Q: What does GGA-PBEsol give for Cs3BiSbBr9 (#156)?
A: The lattice constant a is 7.887 Å, the c-axis lattice parameter is 9.721 Å, the calculated density is 4.594 g cm⁻³, the nearest-neighbor distance averaged over all atoms is 3.004 Å, the minimum first-shell distance around Sb is 2.654 Å and the longest Sb–neighbour distance in the first coordination sphere is 2.922 Å.

Task: estimate the GGA-PBE result for TlNaCl2 (#123).
Answer: computed minimum direct band gap 3.145 eV

Q: What does GGA-PBEsol give for ordered Co2Ge0.5Si0.5 (#166)?
A: The DOS near EF (about ±0.2 eV) is 1.400 states/eV per atom, the spin polarization ratio near the Fermi energy is -44.19 % and the highest spin magnetic moment among all atomic sites is 0.458 μ_B.

Task: estimate the r²SCAN result for LiScF4 (R-3m) (remark: doubtful).
Answer: effective mass of electrons 7.87 m₀

Task: estimate the LDA result for MoSiO4 (#65) (in the MoGeO4 lattice).
Answer: DOS near EF (about ±0.4 eV) 0.408 states/eV per atom and highest spin magnetic moment among all atomic sites 0.586 μ_B

Q: What does GGA-PBE give for CdBeSSe (P3m1)?
A: The E_form is -0.58 eV/atom.

Task: estimate the GGA-PBE result for ZnV2O6 (#5) (+0.5% [001] uniaxial strain).
Answer: directionally averaged hole effective mass (harmonic mean) 2.919 m₀

Q: What does GGA-PBEsol give for NbWV2O8 (Cmm2) (-1.2% biaxial strain in the (100) plane)?
A: The net spin moment is 0.20 μ_B/atom.

Task: estimate the GGA-PBE result for ordered Si1.5Ge1.5N4 (#6) (+2.4% biaxial strain parallel to (001), zero out-of-plane strain).
Answer: nearest-neighbor distance averaged over all atoms 1.795 Å, minimum first-shell distance around Si 1.750 Å and longest Si–neighbour distance in the first coordination sphere 1.818 Å

Task: estimate the SevenNet-l3i5 (machine-learned potential) result for ordered Mg2Ge0.5Si0.5O4 (#156).
Answer: elastic stiffness c44 64.58 GPa, Hill-averaged Poisson ratio 0.273, aggregate compressional wave velocity VP 7.414 km/s, polycrystalline shear wave velocity 4.146 km/s and Debye temperature (elastic) 616.2 K

Measurements on Li2PdO2 (Immm) find a volume of 10.41 Å³/atom (diffraction).
Task: estimate the GGA-PBE result for Li2PdO2 (#15).
Answer: atomic volume 10.9 Å³/atom

Measurements on BaFCl (P4/nmm) find a volume of 23.25 Å³/atom (diffraction).
Q: What does r²SCAN give for matlockite-type BaFCl?
A: The atomic volume is 23.7 Å³/atom.

Task: estimate the GGA-PBE result for NaGaSi2O6 clinopyroxene (+2.25% [100] uniaxial strain).
Answer: computed Eg 4.04 eV

Task: estimate the LDA result for Cd2Zn3S3Se2 (R3m) (-1.6% biaxial strain in the (0001) plane).
Answer: effective mass of electrons 0.11 m₀

Task: estimate the SevenNet-0 (machine-learned potential) result for Sn2SbTaO6 (#87).
Answer: E_form -1.63 eV/atom

Q: What does HSE06@PBE give for LiBS2 (#160)?
A: The computed minimum direct band gap is 2.178 eV.